First-principles data

compound; symmetry; case; method; calculated energy band gap [eV]; measured
FeCo3PtNi3; P-4m2; uniaxial strain ε = +1.6% along [001]; GGA-PBEsol; 0.0; -
NaCl-type BaO; -; -; HSE06@PBE; 3.4; band gap = 3.95 eV